Calculated properties

## CsTl$_{2}$GaF$_{6}$ [Cm, monoclinic]
HSE06 hybrid DFT results
E$_{form}$: -2.46 eV/atom

## MnPdF$_{6}$ [R$\bar{3}$, rhombohedral]
r²SCAN+U results
E$_{form}$: -2.10 eV/atom

## Mn$_{3}$PtZn [P2$_{1}$2$_{1}$2$_{1}$, orthorhombic]
r2SCAN meta-GGA results
ρ: 9.41 g/cc
energy above the convex hull of competing phases: 35 meV/atom
cohesive energy: 3.73 eV/atom
DOS(E$_{F}$): 0.30 per eV per atom

## CeFeGe3 [I4mm]
GGA-PBE results
net magnetization: 0.00 μ_B/atom

## RbKSi2 [C2/c], no spin
r2SCAN meta-GGA results
atomic volume: 33.3 Å^3/atom

## Pb$_{2}$SnGeTe$_{4}$ [P4/mmm, tetragonal]
r²SCAN+rVV10 results
atomic volume: 31.8 Å^3/atom

## MoNiSi [Cmcm, orthorhombic]
r2SCAN meta-GGA results
atomic volume: 12.1 Å^3/atom

## LCO [Cccm, orthorhombic]
r²SCAN+U results
E$_{form}$: -1.62 eV/atom
measured: LiCoO2 (R-3m): formation enthalpy -679.6 kJ/mol (powder, 300 K)